## B1 lanthanum arsenide
RPBE results
compression modulus: 61 GPa
experiment: bulk modulus 92 GPa

## Ag1 Mg2 Zn1 in No. 225
GGA-PBE results
compression modulus: 57 GPa

## B1 hafnium monocarbide
LAK results
compression modulus: 250 GPa
experiment: bulk modulus 242 GPa (B1 NaCl, 298 K)

## Hf1 O6 Sr2 Zr1 in No. 99
MACE-MPA-0 (machine-learned potential) results
compression modulus: 142 GPa

## C2 Co1 Mn1 O6 in No. 148
PET-OMat-S (machine-learned potential) results
compression modulus: 104 GPa

## ordered Hf₀.₅Zr₀.₅O₂ in No. 119
GGA-PBEsol results
compression modulus: 187 GPa

## Al1 As6 Ga5 in No. 156
GGA-PBEsol results
compression modulus: 71 GPa

## Al1 Ga1 In1 P3 in No. 8
MACE-MPA-0 (machine-learned potential) results
compression modulus: 80 GPa

## Cd4 Ge1 N8 Si3 in No. 1
SevenNet-0+D3(BJ) (machine-learned potential) results
compression modulus: 176 GPa

## Ir2 Ta1 W1 in No. 123
MACE-MPA-0 (machine-learned potential) results
compression modulus: 317 GPa

## Cd1 Mg4 S4 Te1 in No. 160
PBEsol+D3(BJ) results
compression modulus: 54 GPa

## C2 Si1 W1 in No. 186
GGA-PBE results
compression modulus: 223 GPa

## Ga5PAs4 in R3m
PET-OMat-S (machine-learned potential) results
compression modulus: 63 GPa

## Hf1 N2 Nb1 in No. 187
PET-OMat-S (machine-learned potential) results
compression modulus: 288 GPa

## Ba3TaHf2O9 in P4/mmm
SevenNet-0 (machine-learned potential) results
compression modulus: 161 GPa

## As1 B1 Ga1 Sb1 in No. 156
MACE-MPA-0 (machine-learned potential) results
remark: doubtful: the cell is unstable against strain in DFT
compression modulus: 59 GPa

## As4 In6 P1 Sb1 in No. 156
PET-OMat-S (machine-learned potential) results
compression modulus: 46 GPa

## Co1 Fe1 Ni1 Pd1 in No. 47
SevenNet-0 (machine-learned potential) results
compression modulus: 140 GPa

## FeCrB7C in Pm
MACE-MPA-0 (machine-learned potential) results
compression modulus: 246 GPa

## AuCuV2S4 in P-6m2
PET-OMat-S (machine-learned potential) results
compression modulus: 89 GPa

## rock-salt zirconium mononitride
LDA results
compression modulus: 286 GPa
experiment: bulk modulus 248 GPa

## PdFe in R-3m
MACE-MPA-0 (machine-learned potential) results
compression modulus: 164 GPa

## Co1 Ru1 Si6 V1 in No. 107
MACE-MPA-0 (machine-learned potential) results
compression modulus: 149 GPa

## C1 Ta1 W1 in No. 156
r²SCAN results
compression modulus: 300 GPa

## beta-tungsten carbide
GGA-PBE results
compression modulus: 371 GPa
experiment: WC (WC type, P-6m2): bulk modulus 384 GPa

## O4 Ta1 V1 in No. 14
MACE-MPA-0 (machine-learned potential) results
compression modulus: 202 GPa

## ordered Ta₀.₇₅Nb₀.₂₅C in No. 187
MACE-MPA-0 (machine-learned potential) results
compression modulus: 298 GPa

## Bi1 Sb1 Se1 Te2 in No. 11
SevenNet-0+D3(BJ) (machine-learned potential) results
compression modulus: 39 GPa

## CuAu-ordered In₀.₅Ga₀.₅Sb
r2SCAN+D3(BJ) results
compression modulus: 49 GPa

## Co1 Cu2 Ni1 in No. 99
SevenNet-l3i5 (machine-learned potential) results
compression modulus: 199 GPa

## rhombohedral bismuth
PET-OMAD-S (machine-learned potential) results
compression modulus: 34 GPa
experiment: bulk modulus 31.5 GPa (I)

## cubic perovskite lead zirconium oxide
PET-OMat-S (machine-learned potential) results
compression modulus: 155 GPa
experiment: PbZrO3 (Pbam): bulk modulus 102 GPa